| crystal | symmetry | case | functional | volume per atom [Å³/atom] | experimental value |
|---|---|---|---|---|---|
| Na2GeO3 | Cmc2_1, No. 36 | under 15 GPa pressure | r²SCAN | 11.5 | Na2GeO3 (Cmc21) at ambient pressure: volume 13.78 Å³/atom (diffraction) |